Task: estimate the PET-MAD-S 1.6 (machine-learned potential) result for dolomite-type MgCdC2O6 (space group R-3) (-0.5% biaxial strain in the (0001) plane).
Answer: volume 10.2 Å^3/atom
Measurements on unstrained MgCdC2O6 (R-3) find a volume of 10.30 Å³/atom (diffraction).

Task: estimate the WC result for B2 NiMn (space group Pm-3m).
Answer: volume 11.9 Å^3/atom
As measured, it has a volume of 13.23 Å³/atom (diffraction).

Task: estimate the PBE result for In3B3N5As (space group P3m1).
Answer: volume 12.3 Å^3/atom

Task: estimate the PBE result for Sc4InN5 (space group Immm) (ε_biax = +1.6% in the (010) plane).
Answer: volume 12.1 Å^3/atom

Q: What does SevenNet-l3i5 (machine-learned potential) give for KLiNb2O6 (space group R3)?
A: The volume is 13.4 Å^3/atom.

Task: estimate the MACE-MPA-0 (machine-learned potential) result for TiTaAl4 (space group Imma).
Answer: volume 15.9 Å^3/atom

Q: What does PBEsol give for titanium orthosilicate (TiSiO4) (space group C2) (ε_biax = -1% in the (001) plane)?
A: The volume is 20.1 Å^3/atom.

Task: estimate the PBEsol result for Sc4CdPb (space group P-6m2) (uniaxial strain ∥ [1-100]: +1%).
Answer: volume 22.5 Å^3/atom

Q: What does PET-OMat-S (machine-learned potential) give for MnP-type iron arsenide (space group Pnma) (ε_biax = +1.5% in the (001) plane)?
A: The volume is 13.6 Å^3/atom.
As measured, unstrained FeAs (Pnma) has a volume of 13.82 Å³/atom (diffraction).

Task: estimate the PBE result for Al3InN2As2 (space group P3m1) (ordered P3m1 structure with 22% unlike-atom pairs).
Answer: volume 17.9 Å^3/atom

Task: estimate the PBEsol result for Ge2FeTaO6 (space group P4/mmm).
Answer: volume 11.6 Å^3/atom

Q: What does SevenNet-0 (machine-learned potential) give for Mn3PtNi2Sb3 (space group P3m1) (-2% biaxial strain in the (0001) plane)?
A: The volume is 18.1 Å^3/atom.

Task: estimate the CHGNet 0.3.0 (machine-learned potential) result for Au4In3Sn (space group Pmm2) (uniaxial strain ∥ [001]: -2.4%) (remark: doubtful: it relaxed to a cell whose proportions differ from the given one's by over 8%).
Answer: volume 22.3 Å^3/atom

Task: estimate the PET-OMat-S (machine-learned potential) result for In2Ga3As3Bi2 (space group R3m).
Answer: volume 29.6 Å^3/atom

Q: What does rigid-ion Morse (force field) give for CoZnO2 (space group Cm)?
A: The volume is 11.8 Å^3/atom.

Task: estimate the PET-OMat-S (machine-learned potential) result for SnZnSeTe (space group Pm) (ε_biax = -2% in the (001) plane).
Answer: volume 29.9 Å^3/atom

Q: What does r2SCAN give for PbSn4Se5 (space group I4/mmm)?
A: The volume is 27.7 Å^3/atom.

Q: What does rigid-ion Morse (force field) give for cuprous oxide (Cu2O) (space group Pn-3m) (ε_biax = -1.2% in the (111) plane)?
A: The volume is 12.9 Å^3/atom.
When unstrained Cu2O (Pn-3m) is measured, the volume is 12.96 Å³/atom (diffraction).

Q: What does PBE give for W2NbCN2 (space group Cm) (ordered Cm structure with 67% unlike-atom pairs)?
A: The volume is 11.3 Å^3/atom.

Task: estimate the PBEsol result for TaWMo2C4 (space group P-6m2).
Answer: volume 12.1 Å^3/atom

Task: estimate the PBEsol result for germanium dioxide (GeO2) (space group C2/c).
Answer: volume 13.3 Å^3/atom
In the lab, GeO2 (P42/mnm) shows a volume of 9.21 Å³/atom (diffraction).

Q: What does rigid-ion Morse (force field) give for Ba2SrTi3O9 (space group Cmmm) (uniaxial strain ∥ [100]: +2.4%)?
A: The volume is 12.7 Å^3/atom.

Q: What does PBE give for Fe4Co3 (space group R3) (at 10 GPa)?
A: The volume is 10.0 Å^3/atom.

Q: What does PBEsol give for NbRu (space group P4/mmm) (at 10 GPa)?
A: The volume is 14.9 Å^3/atom.
In experiments on NbRu (P4/mmm) at ambient pressure, the volume is 15.88 Å³/atom (diffraction).